Calculated properties

BaLuP2O8 in P-3m1; MACE-MPA-0 (machine-learned potential); G_VRH 26.65 GPa; E_Hill 70.26 GPa; C11 111.0 GPa; C12 53.92 GPa; C13 38.61 GPa; C33 98.54 GPa
Ta3W2Mo3 in Imm2, +0.5% biaxial strain parallel to (010); GGA-PBEsol; cell volume per atom 16.3 Å^3/atom
Ni3Au3Sn2 in Pm; PET-OMat-S (machine-learned potential); lowest zone-center optical phonon frequency (negative if imaginary) 29.44 cm-1
C6H8Cl2N2Pd in P2/c, ε_biax = +2% in the (010) plane, all other strains zero; rVV10 (remark: doubtful); harmonic mean of the directional hole effective masses 1.225 m₀
BaMgCo5P2 in P4/mmm; MACE-MPA-0 (machine-learned potential); formation energy per atom -0.37 eV atom⁻¹
GeCN2 in P6_3/mmc; WC; cell volume per atom 13.4 Å^3/atom
Fe3Pt4Cu in P4/mmm; SevenNet-l3i5 (machine-learned potential); G_VRH 50.01 GPa; E_Hill 139.4 GPa; C11 325.0 GPa; C12 136.3 GPa; C13 184.8 GPa; C33 310.1 GPa
Cd5HgS3Se3 in P3m1; r²SCAN; formation energy per atom -0.67 eV atom⁻¹
BSb in P4_2/mnm; AM05; calculated direct band gap 0.763 eV
Mo2SnSe6 in Cm, -1.6% biaxial strain in the (001) plane; rev-vdW-DF2; cell volume per atom 22.0 Å^3/atom
TiGeO4 in Cmmm; GGA-PBEsol; mass density 5.143 g cm⁻³; average nearest-neighbor distance 1.912 Å; unit-cell parameter a 6.404 Å; cell parameter along the b axis 6.429 Å; cell length c 2.894 Å; mean Ti-site bond distance (CN = 6) 1.948 Å
Pd5AuGe3 in P6_3/mcm, pressure: 2.5 GPa; HSE; DOS within ~0.4 eV of EF 0.294 states/eV per atom
Ti2Ag in I4/mmm, uniaxial strain ε = +1.5% along [100]; HSE; calculated Eg 0.00 eV
LuMn2Al5 in I4/mmm; GGA-PBEsol; cell volume per atom 15.3 Å^3/atom
BAl6P2As5 in Imm2, +1% biaxial strain parallel to (001); HSE; calculated Eg 1.42 eV
Hf4MgC2As in P-6m2; GGA-PBEsol; cell volume per atom 16.8 Å^3/atom
NbTiS2Se2 in R3m, pressure: 3 GPa; mBEEF; DOS within ~0.2 eV of EF 0.537 states/eV per atom
Nb7Sn in I4/mmm; GGA-PBEsol; mass density 8.880 g cm⁻³; average nearest-neighbor distance 2.820 Å; unit-cell parameter a 4.649 Å; cell length c 13.31 Å; average Nb-site bond length (first coordination sphere) 2.983 Å
Ti3Co3IrAl in C222_1; GGA-PBEsol; magnetization M 0.34 μ_B/atom
CoNi5Ir in I4mm; r²SCAN; DOS within ~0.2 eV of EF 1.218 states/eV per atom; spin polarization P close to the Fermi level -59.45 %; highest spin magnetic moment among all atomic sites 1.983 μ_B
TlBr2I in P6_3/mmc; LDA (remark: doubtful: it includes the strain energy of another functional's geometry); formation energy per atom -0.64 eV atom⁻¹
Hf2Al2C3 in C2/m; MACE-MPA-0 (machine-learned potential); cell volume per atom 12.7 Å^3/atom
C4H6N4O3Se2 in P-1; HSEsol; calculated Eg 4.17 eV
TiMnTe4 in C2/m; rev-vdW-DF2; cell volume per atom 26.0 Å^3/atom
Pd2MnGa in Fm-3m, pressure: 5 GPa; optB86b-vdW; DOS within ~0.2 eV of EF 0.490 states/eV per atom; mean carrier speed at the Fermi energy 6.294 10⁵ m/s; spin polarization P close to the Fermi level -21.82 %; highest spin magnetic moment among all atomic sites 3.698 μ_B
Pt5Cu2Al7 in Cmmm, -2.4% biaxial strain parallel to (001); SOGGA; DOS within ~0.4 eV of EF 0.257 states/eV per atom; mean biaxial stress (tension positive) -3.807 GPa
tetragonal YSi2, +0.5% biaxial strain parallel to (110); r²SCAN; calculated Eg 0.00 eV [measured: unstrained YSi2 (phase not stated): band gap 0 eV (metallic, no gap)]
Co in Cmcm, FM; r²SCAN; DOS within ~0.4 eV of EF 0.783 states/eV per atom; spin polarization P close to the Fermi level -67.27 %; highest spin magnetic moment among all atomic sites 1.928 μ_B [measured: Co (P63/mmc): ordered moment 1.71 μB (powder, for Co)]
C2N2Te in Cmce; rVV10; formation energy per atom 0.58 eV atom⁻¹
Pd4Ag in R-3m, under uniaxial strain of +2% in the [11-20] direction, other dimensions fixed; r²SCAN; E(ε) − E(0) 4.748 meV per atom; uniaxial stress (+ tensile, − compressive) 4.409 GPa
ordered Ba0.25Sr0.75ZrO3 in P-42m, +1% biaxial strain parallel to (001); r²SCAN; me* 0.65 m₀
Nb5Te4 in I4/m, uniaxial strain ε = +1% along [001]; r²SCAN; cell volume per atom 22.2 Å^3/atom [measured: unstrained Nb5Te4 (I4/m): volume 21.63 Å³/atom (diffraction)]